Calculated properties

ordered Sn0.5Si0.5O2 [Pmn21, orthorhombic] (-1.2% biaxial strain in the (001) plane) was studied in PBE+D3, where its calculated smallest direct gap equals 1.699 eV. Within SCAN, La2ScTaO7 [Cmmm] is found to have a calculated smallest direct gap of 3.249 eV. Within HSE06@PBE, KMgP [P4/nmm, tetragonal] (-4.5% biaxial strain in the (110) plane) is found to have a calculated smallest direct gap of 2.884 eV. Within HSE06@PBE, ordered GaAs0.25P0.75 [P-43m, cubic] is found to have a calculated smallest direct gap of 1.903 eV. Within PBEsol, Ca3PSb [Pmm2, orthorhombic] (-2.25% biaxial strain in the (010) plane, other dimensions held) (remark: doubtful: the gap is so narrow that the bands may be crossed or inverted) is found to have a calculated smallest direct gap of 0.163 eV. Within PBE+D3(BJ), Al2SeS [P-6m2] (-1.2% biaxial strain in the (0001) plane) is found to have a calculated smallest direct gap of 2.368 eV. Ta2NbVO10 [Pm, monoclinic] (+2% biaxial strain in the (100) plane) was studied in PBE, where its calculated smallest direct gap equals 1.368 eV. Within LDA, K2SnGeO4 [C2, monoclinic] is found to have a calculated smallest direct gap of 2.632 eV. Within r2SCAN, monoclinic zirconium dioxide [P21/c, monoclinic] is found to have a calculated smallest direct gap of 4.237 eV. In experiments on it, the smallest direct gap is 5.3 eV (monoclinic, electron energy loss spectroscopy). HfZr3O8 [P-4m2] was studied in r²SCAN+D3(BJ), where its calculated smallest direct gap equals 4.713 eV. cubic LAO [Pm-3m, cubic] (-1.5% biaxial strain in the (001) plane) was studied in PBEsol, where its calculated smallest direct gap equals 3.319 eV. In experiments on unstrained LaAlO3 (perovskite, R-3c), the band gap is 5.6 eV. ZnInAlO4 [Imma] (-4.5% uniaxial strain along [010], other dimensions held) was studied in HSE03, where its calculated smallest direct gap equals 3.933 eV.